Computed values

Calculations on the (0001) surface of Sn2Sb2O3F12 (R-3c) with HSE06, with the vacuum from r2SCAN+rVV10 yield an ionisation potential at the HSE06 level of 11.39 eV and a HSE06 electron affinity of the most stable surface of 7.27 eV.

Experiment gives the (110) surface of GaP (F-43m) an ionisation energy of 5.98 eV (single crystal, (110) face, 1x1 surface) and an electron affinity of 3.74 eV ((110) face, photoemission ionisation energy less the band gap). Calculations on a (110) slab of zinc blende gallium(III) phosphide with HSE06, with the vacuum from r2SCAN+rVV10 yield an ionisation potential at the HSE06 level of 5.74 eV and an EA (HSE06) of 3.49 eV.

With HSE06, with the vacuum from r2SCAN+rVV10, we obtain for the (001) surface of Al3AsTe3 (Cm) an ionisation potential at the HSE06 level of 5.28 eV and a HSE06 electron affinity of the most stable surface of 4.10 eV.

With HSE06, with the vacuum from r2SCAN+rVV10, we obtain for a (112) slab of CdNa2Br2F2 (I4/mmm) an ionisation potential at the HSE06 level of 7.64 eV and an EA (HSE06) of 3.27 eV.

With HSE06, with the vacuum from r2SCAN+rVV10, we obtain for the (11-1) surface of Tl8Si3Te4Se6 (C2) an ionisation potential at the HSE06 level of 4.79 eV and an EA (HSE06) of 3.24 eV.

With HSE06, with the vacuum from r2SCAN+rVV10, we obtain for a (0001) slab of Cd2SrBr6 (P-31m) (against: CdTe) an ionisation potential at the HSE06 level of 8.07 eV and an EA (HSE06) of 3.86 eV.

With HSE06, with the vacuum from r2SCAN+rVV10, we obtain for a (001) slab of indium oxybromide (Pmmn) an ionisation potential at the HSE06 level of 7.92 eV and an EA (HSE06) of 4.66 eV.

Calculations on a (10-1) slab of PdLi2O3 (C2/m) with HSE06, with the vacuum from r2SCAN+rVV10 yield an ionisation potential at the HSE06 level of 6.78 eV and a HSE06 electron affinity of the most stable surface of 3.55 eV.

With HSE06, with the vacuum from r2SCAN+rVV10, we obtain for the (001) surface of CdGa2S4 (P-4m2) an ionisation potential at the HSE06 level of 6.98 eV and a HSE06 electron affinity of the most stable surface of 5.21 eV.

Measurements on GeSe0.5S0.5 (alloy, Pnma) find an ionisation energy of 5.6 eV (XPS). With HSE06, with the vacuum from r2SCAN+rVV10, we obtain for a (100) slab of ordered GeSe0.5S0.5 (P21/m) an ionisation potential at the HSE06 level of 5.03 eV and a HSE06 electron affinity of the most stable surface of 3.50 eV.

Calculations on the (11-20) surface of ScAlO3 (R3c) (against: InP) with HSE06, with the vacuum from r2SCAN yield an ionisation potential at the HSE06 level of 8.04 eV and an EA (HSE06) of 1.39 eV.

With HSE06, with the vacuum from r2SCAN+rVV10, we obtain for a (010) slab of AgTl2PS4 (C222) an ionisation potential at the HSE06 level of 4.59 eV and a HSE06 electron affinity of the most stable surface of 2.52 eV.

With HSE06, with the vacuum from r2SCAN+rVV10, we obtain for a (110) slab of sulvanite-type copper tantalum selenide an ionisation potential at the HSE06 level of 5.25 eV and a HSE06 electron affinity of the most stable surface of 2.81 eV.

Calculations on a (0001) slab of ThBi2O4S (R-3m) (against: water) with HSE06, with the vacuum from r2SCAN+rVV10 yield an ionisation potential at the HSE06 level of 6.88 eV and an EA (HSE06) of 3.83 eV.

Calculations on a (0001) slab of hafnium dichloride (R-3m) with HSE06, with the vacuum from r2SCAN+rVV10 yield an ionisation potential at the HSE06 level of 3.96 eV and a HSE06 electron affinity of the most stable surface of 2.59 eV.

Calculations on the (0001) surface of Si3As2I3 (P-3) with HSE06, with the vacuum from r2SCAN+rVV10 yield an ionisation potential at the HSE06 level of 5.78 eV and a HSE06 electron affinity of the most stable surface of 3.49 eV.